Measurements on undoped Hf3N4 (I-43d) find a band gap of 2.05 eV (soft X-ray absorption and emission spectroscopy). HSE06 hybrid DFT gives a Cr substitutional on Hf (CrHf) in c-Hf3N4 (site fraction 1/12) (remark: doubtful) a calculated widest gap near the Fermi level of 0.807 eV.
r2SCAN meta-GGA predicts that a neutral H interstitial in NaSrVF6 (P312) (27-atom cell) has a calculated widest gap near the Fermi level of 4.236 eV and a calculated gap between filled and empty levels of 0.000 eV.
r2SCAN meta-GGA gives a sheet of Sn5S6Se4 a calculated widest gap near the Fermi level of 1.328 eV and a calculated gap between filled and empty levels of 1.328 eV.
PBE0 gives a neutral vacancy on the Zr sublattice (VZr) (site 1 of 2) in Zr3Lu4O12 (P-1, #2) (supercell size: 38 atoms) a calculated widest gap near the Fermi level of 2.862 eV, a calculated gap between filled and empty levels of 2.840 eV, a net spin moment of the cell of 4 μB and a largest spin moment on one atom of 0.838 μB.
B3LYP gives a neutral vacancy on the Te sublattice (VTe) in MnTe2S6 (C2/m, #12) (supercell size: 27 atoms) (remark: doubtful: the moment doesn't fit the electron count, so bands are partly filled on this k-mesh) a calculated widest gap near the Fermi level of 0.230 eV, a calculated gap between filled and empty levels of 0.000 eV, a net spin moment of the cell of 8.5 μB and a largest spin moment on one atom of 3.386 μB.
RS-DDH gives a S substitutional on O (SO) (site 7 of 9) in ScLuLa4O9 (Cm, #8) (site fraction 1/18) a calculated widest gap near the Fermi level of 5.241 eV and a calculated gap between filled and empty levels of 5.241 eV.
HSE06 hybrid DFT gives a neutral vacancy on the Zn sublattice (VZn) (site 5 of 5) in Zn5Hg2Se2Te5 (P1, #1) (supercell size: 28 atoms) a calculated widest gap near the Fermi level of 1.319 eV and a calculated gap between filled and empty levels of 0.000 eV.
r²SCAN+D3(BJ) predicts that a Cl substitutional on I (ClI) (site 2 of 2) in a sheet of Bi2SSeI2 (site fraction 1/12) has a calculated widest gap near the Fermi level of 1.916 eV and a calculated gap between filled and empty levels of 1.916 eV.
r²SCAN+rVV10 gives TiSi5C6 (R3, #146) a calculated widest gap near the Fermi level of 1.979 eV and a calculated gap between filled and empty levels of 1.979 eV.
DFT-LDA predicts that Ga3In2ScN6 (P3m1, #156) has a calculated widest gap near the Fermi level of 0.589 eV and a calculated gap between filled and empty levels of 0.589 eV.
M06-SX predicts that Hg3Cd3S4Se2 (P3m1, #156) has a calculated widest gap near the Fermi level of 0.812 eV and a calculated gap between filled and empty levels of 0.812 eV.
In the lab, undoped Na2Te3Mo3O16 (C2) shows a band gap of 2.95 eV. HSE06 hybrid DFT gives a neutral vacancy on the O sublattice (VO) (site 8 of 8) in Na2Te3Mo3O16 (C2, #5) (supercell size: 24 atoms) a calculated widest gap near the Fermi level of 2.205 eV and a calculated gap between filled and empty levels of 2.205 eV.